When α-ThSi2-type LaGe2 (I41/amd) (+1% uniaxial strain along [001]) is calculated with PET-MAD-S 1.6 (machine-learned potential), the atomic volume is 23.6 Å^3/atom.

When In3Al2P3As2 (R3m) (at 3 GPa) is calculated with r2SCAN, the atomic volume is 23.7 Å^3/atom.

We ran PET-OMat-S (machine-learned potential) on VO<sub>3</sub> (R-3m) and found that its atomic volume is 13.0 Å^3/atom.

When BaInO<sub>6</sub>I (P312) is calculated with B3LYP, the atomic volume is 16.6 Å^3/atom.

When La2CoGa (R3m) is calculated with r2SCAN+rVV10, the atomic volume is 23.6 Å^3/atom.

When stannite Ag<sub>2</sub>CdGeSe<sub>4</sub> is calculated with PBEsol, the atomic volume is 25.7 Å^3/atom.

When Al5NPAs3 (Cm) is calculated with PBEsol, the atomic volume is 19.2 Å^3/atom.

We ran SevenNet-l3i5 (machine-learned potential) on TaCo<sub>2</sub>B<sub>2</sub> (I4/mmm) (-2.25% (110) biaxial strain) and found that its atomic volume is 9.5 Å^3/atom.

When CaRu<sub>2</sub>Al<sub>3</sub> (P4/mmm) is calculated with r2SCAN, the atomic volume is 16.4 Å^3/atom.

We ran PBEsol on Zr<sub>3</sub>PdPtNiAl<sub>3</sub> (P-6) and found that its atomic volume is 16.8 Å^3/atom.

When WAl (Fd-3m) is calculated with AM05, the atomic volume is 14.8 Å^3/atom.

When Fe<sub>3</sub>Pt<sub>6</sub>MnNi<sub>2</sub> (C2/m) is calculated with HSE06 (remark: not the ground state), the atomic volume is 14.1 Å^3/atom.

When Ti<sub>5</sub>WGa<sub>2</sub> (I4/mmm) is calculated with rev-vdW-DF2, the atomic volume is 15.9 Å^3/atom.

When 10H-SiC (P3m1) (at a pressure of 16 GPa) is calculated with r2SCAN+D4, the atomic volume is 9.6 Å^3/atom. When SiC (P3m1) at ambient pressure is measured, the volume is 10.34 Å³/atom (diffraction).

We ran r2SCAN on VPd2Ag (P4/mmm) and found that its atomic volume is 15.0 Å^3/atom.

We ran HISS on NiCoO<sub>2</sub> (R-3m) and found that its atomic volume is 9.4 Å^3/atom.